Computed values

Crystal; Symmetry; System; Method; Remark; Result; experiment
ecandrewsite (zinc metatitanate); -; selenium substitutional on zinc (SeZn), 1 in 8; OFR2; doubtful: it includes the strain energy of another functional's geometry; substitutional energy 4.6 eV; -
tetragonal LaCu2GaSn; No. 129; (100) slab, 6.6 Å film; r²SCAN; -; mean density of states in a window of roughly ±0.2 eV centred on E_F 0.794 states/eV per atom; -
CoAl3; P63/mmc; (0001) surface, 7.5 Å film; GGA-PBEsol; -; mean density of states in a window of roughly ±0.2 eV centred on E_F 0.620 states/eV per atom; -
trigonal NaAg2TlSe2; No. 164; (11-20) slab, 6.7 Å film; r²SCAN; -; E_vac − E_CBM 3.9 eV; -
tetragonal Mn3FeAl4; No. 123; -; GGA-PBEsol; -; "cell length a 2.830 angstrom; unit cell dimension c 12.20 angstrom"; -
monoclinic MnAu2Ag6; No. 12; -; HSE; -; net magnetic moment μ 0.5 μB/atom; -
monoclinic Ga4Se3S; No. 8; two-dimensional structure, 1 layer; r²SCAN+D3(BJ); -; enthalpy of formation -0.7 eV per atom; -
rhombohedral YInSe3; No. 161; (11-20) slab, 14.1 Å film; r²SCAN; -; computed lowest direct band-gap energy E_dir 1.267 eV; -
orthorhombic Hf2ZrAlN; No. 36; -; HSE; -; computed energy gap 0.0 eV; -
tetragonal BaSr2Ca3; No. 123; -; mBEEF; -; mean density of states in a window of roughly ±0.2 eV centred on E_F 1.379 states/eV per atom; -
HfZr3S8; R-3m; sheet, 1 layer; DFT-LDA; -; E_vac − E_CBM 5.5 eV; -
orthorhombic Zn2SSe; No. 26; neutral zinc vacancy defect (VZn) (site 1 of 4), 32-atom cell, from the pure elements; PBEsol+D3(BJ); doubtful: it includes the strain energy of another functional's geometry; formation enthalpy 3.3 eV; -
orthorhombic Rb2Ag2CdHgSe4; No. 21; -; sX-LDA; doubtful: it includes the strain energy of another functional's geometry; formation energy referenced to the I-4m2 phases of RbAgHgSe2 and RbAgCdSe2 0.415 meV atom⁻¹; -
trigonal TaWMo2C4; No. 156; (11-20) slab, 7.3 Å film; HSE; -; computed energy gap 0.0 eV; -
triclinic CuAu2Sn4; No. 2; -; r²SCAN; -; mean density of states in a window of roughly ±0.4 eV centred on E_F 0.350 states/eV per atom; -
B6C; R-3m; Ge substituting for C, 1 in 8; PET-OMAD-S (machine-learned potential); -; substitutional energy 0.6 eV; -
Y2C electride; R-3m; (11-20) surface, 10.7 Å film; GGA-PBEsol; -; work function Φ 2.8 eV; Y2C (R-3m): work function = 2.9 eV (polycrystal, photoelectron spectroscopy)
tetragonal MgY2ScC; No. 123; -; optB88-vdW; -; mean density of states in a window of roughly ±0.4 eV centred on E_F 0.908 states/eV per atom; -
tetragonal Mg5Cu4Zn; No. 123; (110) slab, 8.8 Å film; GGA-PBEsol; -; mean density of states in a window of roughly ±0.2 eV centred on E_F 0.327 states/eV per atom; -
orthorhombic RbKS; No. 62; (001) slab, 9.4 Å film; N12-SX; doubtful: it includes the strain energy of another functional's geometry; surface energy σ 0.2 J/m²; -
tetragonal zircon bismuth vanadium tetraoxide; -; tungsten substitutional on vanadium (W_V), 1 in 6; PBEsol+U; -; "total spin magnetic moment of the cell 1.002 μ_B; maximum local spin moment 0.498 μ_B"; -
tetragonal Ti2Ru3IrAl2; No. 123; -; GGA-PBEsol; -; mean density of states in a window of roughly ±0.4 eV centred on E_F 0.350 states/eV per atom; -
cubic Sc3ZnO; No. 221; neutral zinc vacancy defect (VZn), 40-atom cell, from the pure elements; GGA-PBEsol; -; formation enthalpy 3.8 eV; -
Sr2CaAsPO8; R3m; -; DFT-LDA; -; m_e* 0.47 m0; -
HfGe2; -; (100) film, about 8 Å thick, with Pb for the outermost Ge; GGA-PBEsol; -; "mean nearest-neighbour (NN) spacing 2.733 angstrom; vertical distance between the top and bottom atoms 7.201 angstrom; first-neighbor distance from a substitutional site to the film's host atoms 3.181 angstrom"; -
tetragonal magnesium ditantalate; No. 136; rhenium substitutional on tantalum (ReTa), 1 in 8; HSE; doubtful: it includes the strain energy of another functional's geometry; substitutional energy 5.8 eV; -
Cu4Zn2TiGeS8; Pm; -; r²SCAN; -; volume per atom 19 A^3/atom; -
orthorhombic MgScZn3; No. 63; -; r²SCAN; -; enthalpy of formation -0.3 eV per atom; -
orthorhombic TbZn3; No. 62; (001) slab, 4.9 Å film; HSE; -; work function Φ 3.1 eV; -
tetragonal WCoGe2Si2; No. 123; -; GAM; -; mean density of states in a window of roughly ±0.4 eV centred on E_F 0.370 states/eV per atom; -
tetragonal NiAu4Ag; No. 123; (101) slab, 11.1 Å film; r²SCAN; -; work function Φ 5.0 eV; -
tetragonal ZrCd; No. 129; (100) slab, 9.2 Å film; HISS; -; mean density of states in a window of roughly ±0.2 eV centred on E_F 0.718 states/eV per atom; -